Calculated properties

Experimentally, SiC (R3m) has a volume of 10.34 Å³/atom (27-layer polytype, diffraction).
Q: What does GFN1-xTB (tight binding) give for 27R-carborundum?
A: The volume is 11 A^3/atom.

Task: estimate the revPBE result for Pt2Co3AgAl6 [#164].
Answer: calculated electronic band gap 0.0 eV

Task: estimate the PBE result for AgSn [#187].
Answer: enthalpy of formation 0.1 eV per atom

Q: What does WC+SOC give for LaRu2As2 [#139] (at the lattice parameters of LaRu2Si2)?
A: The D(E) averaged from about 0.2 eV below to about 0.2 eV above E_F is 0.478 states/eV per atom.

In experiments on CoPtO2 (R-3m), the band gap is 0 eV (delafossite 3R, metallic, no gap).
Task: estimate the r2SCAN result for platinum cobalt oxide [#166].
Answer: calculated electronic band gap 0.0 eV

Task: estimate the HSE06@PBE result for a freestanding sheet of stannic sulfide (uniaxial strain of +1.6% parallel to the shortest primitive vector, no Poisson relaxation).
Answer: calculated E_g (direct) 2.607 eV

Q: What does PET-OMAD-S+D3(BJ) (machine-learned potential) give for AgAlCl2Br2 [Cm]?
A: The enthalpy of formation is -1.1 eV per atom.

Q: What does MS2 give for Sn4AsF4Cl [#8]?
A: The calculated electronic band gap is 0.5 eV.

When KNbO3 (R3m) is measured, the highest zone-centre phonon is 600 cm⁻¹ (A1(TO) frequency).
Q: What does PBE give for rhombohedral potassium metaniobate [#160] (remark: without LO-TO splitting)?
A: The maximum zone-center phonon frequency (no LO-TO splitting) is 586 cm⁻¹.

Q: What does PW91 give for In2ScAlO6 [#123]?
A: The D(E) averaged from about 0.2 eV below to about 0.2 eV above E_F is 0.356 states/eV per atom.

Task: estimate the PBEsol result for RuCo2NiSi8 [#65].
Answer: distance from Si to its farthest first-shell neighbor 2.963 Å

Q: What does PBEsol give for ScGa2AlN4 [#65]?
A: The volume is 10 A^3/atom.

In experiments on Zn0.75Mg0.25S (alloy, P63mc), the band gap is 3.95 eV (film, 300 K, optical transmission).
Q: What does HSE06@PBE give for MgZn3S4 [#156] (ε_[0001] = -3.6%, uniaxial)?
A: The calculated E_g (direct) is 3.543 eV.

Q: What does Tersoff (force field) give for GeSi5 [Pmma]?
A: The volume is 20 A^3/atom.

Q: What does LDA give for In3GaSe4 [#121] ((001)-plane biaxial strain: +1%, cell clamped out of plane) (remark: without LO-TO splitting)?
A: The maximum zone-center phonon frequency (no LO-TO splitting) is 253 cm⁻¹.

Q: What does rVV10 give for CrNbS4 [#187] (remark: doubtful)?
A: The enthalpy of formation is -0.9 eV per atom.